{"compound": "C₈H₈ClNO₆", "space_group": "No. 2", "method": "rVV10", "electron effective mass [m_0]": 3.00}
{"compound": "TaIr3Al2", "space_group": "P4/mmm", "method": "AM05", "calculated E_gap [eV]": 0.00}
{"compound": "C₆H₂Br₂N₂O", "space_group": "No. 19", "system": "at 4 GPa", "method": "HSE12s", "electron effective mass [m_0]": 2.73}
{"compound": "Mg3Pd4Ga2", "space_group": "P-3m1", "system": "-2.4% biaxial strain in the (0001) plane", "method": "optB86b-vdW", "density of states within about 0.2 eV of the Fermi energy [states/eV per atom]": 0.368}
{"compound": "AuLaO₃", "space_group": "No. 40", "method": "DFT-PBEsol", "wavenumber of the lowest-lying optical phonon at the Brillouin zone centre (negative if imaginary) [cm-1]": 92.29}
{"compound": "C22F14", "space_group": "C2/m", "method": "PET-MAD-S 1.6+D3(BJ) (machine-learned potential)", "heat of formation [eV atom⁻¹]": -0.62}
{"compound": "NbCu2", "space_group": "Fd-3m", "method": "HSE12", "incompressibility [GPa]": 160}
{"compound": "Pb5CdSe3Te3", "space_group": "P3m1", "system": "-4.5% biaxial strain in the (11-20) plane, other dimensions held", "method": "DFT-HSE06", "calculated direct gap Eg,dir [eV]": 0.727, "reciprocal of the direction-averaged inverse hole effective mass [m_0]": 0.161, "average of the two in-plane principal stresses (tension taken as positive) [GPa]": -6.307}
{"compound": "silver gallium disulfide", "space_group": "No. 166", "method": "DFT-r2SCAN", "ρ_calc [g/cm^3]": 5.656, "nearest-neighbor distance averaged over all atoms [Å]": 2.548, "a-axis lattice constant [Å]": 3.569, "lattice constant c [Å]": 19.30, "mean distance between the gallium site and the 6 closest atoms [Å]": 2.476, "observed": "AgGaS2 (I-42d): density 4.702 g/cm³ (298 K)"}
{"compound": "full-Heusler ZrCo2Ga", "space_group": "Fm-3m", "system": "+2% biaxial strain in the (001) plane", "method": "DFT-r2SCAN", "calculated E_gap [eV]": 0.00}
{"compound": "Cr₃Ta₂", "space_group": "No. 139", "system": "on the lattice of V2Cr3", "method": "DFT-PBEsol", "calculated E_gap [eV]": 0.00}
{"compound": "CuAg₉", "space_group": "No. 83", "system": "+1.5% biaxial strain in the (100) plane", "method": "DFT-PBEsol", "volume [Å3/atom]": 16.3}
{"compound": "C₁₂H₈AuN₅O₃", "space_group": "No. 5", "method": "r2SCAN+D3(BJ)", "remark": "doubtful", "reciprocal of the direction-averaged inverse hole effective mass [m_0]": 2.257}
{"compound": "Ag₃Ta", "space_group": "No. 139", "system": "on the lattice of TaPd3", "method": "DFT-HSE06", "elastic stiffness c44 [GPa]": 99.57}
{"compound": "RhCs₃F₆", "space_group": "No. 225", "method": "DFT-HSE06", "volume [Å3/atom]": 21.8}
{"compound": "ordered TiSi₀.₅Ge₀.₅", "space_group": "No. 47", "method": "LAK", "heat of formation [eV atom⁻¹]": -0.38}
{"compound": "C5H5NO", "space_group": "P41212", "system": "at 4 GPa", "method": "rVV10", "volume [Å3/atom]": 7.7, "observed": "C5H5NO (P41212) at ambient pressure: volume 8.40 Å³/atom (295 K, diffraction)"}
{"compound": "Ca2Hf2ZrO8", "space_group": "C2/m", "method": "MACE-MPA-0 (machine-learned potential)", "wavenumber of the lowest-lying optical phonon at the Brillouin zone centre (negative if imaginary) [cm-1]": 88.65}
{"compound": "Al₃CuNiPdZr₃", "space_group": "No. 174", "system": "+1.5% biaxial strain in the (11-20) plane, other dimensions held", "method": "HSEsol+SOC", "calculated E_gap [eV]": 0.00}
{"compound": "Pb₄SnS₂Te₃", "space_group": "No. 107", "system": "-0.8% biaxial strain in the (001) plane", "method": "DFT-r2SCAN", "strain energy per atom [meV atom⁻¹]": 1.601, "average of the two in-plane principal stresses (tension taken as positive) [GPa]": -1.003}
{"compound": "Co₄MnTi", "space_group": "No. 216", "method": "TPSS", "remark": "doubtful", "density of states within about 0.2 eV of the Fermi energy [states/eV per atom]": 0.907, "spin polarization near EF [%]": -56.79, "maximum atom-resolved spin moment [μ_B]": 3.503}
{"compound": "PdAgCuO4", "space_group": "Imma", "system": "+0.5% biaxial strain in the (001) plane", "method": "DFT-PBEsol", "density of states within about 0.4 eV of the Fermi energy [states/eV per atom]": 0.483, "strain energy per atom [meV atom⁻¹]": 0.177, "average of the two in-plane principal stresses (tension taken as positive) [GPa]": 0.612}
{"compound": "TaRbP₂O₈", "space_group": "No. 12", "system": "+1.5% uniaxial strain along [001]", "method": "DFT-PBEsol", "volume [Å3/atom]": 16.2}
{"compound": "Ba2BiNbO6", "space_group": "I4/m", "method": "DFT-r2SCAN", "heat of formation [eV atom⁻¹]": -2.75}